DFT-PBEsol run on ordered Mg0.5Cd0.5I1.25Cl0.75, ultrathin sheet, biaxial strain ε_∥ = +4% finished: electron affinity = 4.1 eV
DFT-PBE run on beta-lithium orthophosphate [Pmn21], (100) in-plane biaxial strain of -0.75% finished: strain energy per atom = 0.638 meV per atom, average in-plane stress (tensile positive) = -1.002 GPa
DFT-PBE run on Co1 F4 Li1 [P21/c] finished: max. atomic spin moment m_s = 3.016 μ_B; vs lab value: ordered moment = 3.62 μB (for Co, at 2 K, by neutron diffraction, on a powder)
DFT-PBE run on neodymium oxyselenide [P-3m1], (0001) in-plane biaxial strain of +1% (remark: doubtful) finished: strain energy per atom = 1.807 meV per atom
DFT-PBEsol run on Mo1 Si4 Zr3 [Pm] (remark: doubtful: it includes the strain energy of another functional's geometry) finished: formation energy = -0.8 eV/atom
DFT-PBE run on GeSb2Te4, sheet, +0.75% biaxial strain in its plane (remark: doubtful) finished: electron affinity = 4.9 eV
r2SCAN+rVV10 run on Ba2 O9 Sr1 Ti3 [Pm], (001) in-plane biaxial strain of +2.4% finished: computed VBM–CBM gap = 2.2 eV
DFT-PBEsol run on θ-CuGa2, +4.5% biaxial strain in (001), no Poisson relaxation finished: lowest optical-branch frequency at the BZ center (negative for an imaginary mode) = 83.14 cm-1
mBJ run on anatase-type SnO2 [I41/amd], -3% uniaxial strain along [110] finished: computed VBM–CBM gap = 3.6 eV; vs lab value: unstrained SnO2 (rutile, P42/mnm): band gap = 3.5 eV
Stillinger-Weber (force field) run on ordered CdS0.25Se0.25Te0.5 [R3m], (0001) in-plane biaxial strain of +4.5% finished: volume = 32 Å3/atom
Stillinger-Weber (force field) run on CdHgSTe [Pmm2], +1% biaxial strain in the (001) plane finished: strain energy per atom = 1.119 meV per atom, average in-plane stress (tensile positive) = 0.616 GPa
SevenNet-l3i5+D3(BJ) (machine-learned potential) run on ordered Sn0.25Si0.75O2 [C2] (remark: without LO-TO splitting) finished: highest-frequency Γ mode without LO–TO splitting = 1116 cm-1
WC run on Al1 In1 N3 Y1 [P4mm], at a pressure of 12 GPa finished: volume = 12 Å3/atom
PBE+D3(BJ) run on W4Se7Te [P3m1], -3% biaxial strain in the (0001) plane finished: harmonic mean of the directional hole effective masses = 0.831 m0, strain energy per atom = 27.75 meV per atom, average in-plane stress (tensile positive) = -7.610 GPa
DFT-PBEsol run on O6 Sn1 Sr2 Ti1 [P4/mmm], at a pressure of 3 GPa (remark: without LO-TO splitting) finished: highest-frequency Γ mode without LO–TO splitting = 818 cm-1
PET-OMat-S (machine-learned potential) run on C54-titanium disilicide, (001) in-plane biaxial strain of +2% finished: strain energy per atom = 9.371 meV per atom, average in-plane stress (tensile positive) = 5.152 GPa